Calculated properties

At the r²SCAN+D3(BJ) level, Ag<sub>2</sub>Ga<sub>2</sub>S<sub>3</sub>Te in P3m1 shows a density of 5.099 g/cm3, a nearest-neighbor distance averaged over all atoms of 2.479 angstrom, a unit-cell parameter a of 4.149 angstrom, a cell length c of 12.65 angstrom and an average of the 4 shortest interatomic distances from the Ag site of 2.429 angstrom.
At the PBEsol+D3(BJ) level, Cl<sub>6</sub>Rb<sub>2</sub>S in Fm-3m (uniaxial [111] strain of +1%, laterally clamped) (remark: without LO-TO splitting) shows a highest phonon wavenumber at q = 0 (without LO–TO splitting) of 360 cm-1.
At the DFT (r2SCAN) level, Ir2PdGa3 in P4/mmm shows a ρλ figure of merit for c-axis transport of 11.52 10⁻¹⁶ Ω m².
At the hybrid DFT (HSE06) level, SnS<sub>2</sub> (tin disulfide) in Fd-3m (uniaxial strain ε = -3.6% along [001]) (remark: without LO-TO splitting) shows a highest phonon wavenumber at q = 0 (without LO–TO splitting) of 333 cm-1. In experiments on unstrained SnS2 (P-3m1), the highest zone-centre phonon is 339 cm⁻¹ (single crystal, room-temperature far-infrared reflectivity).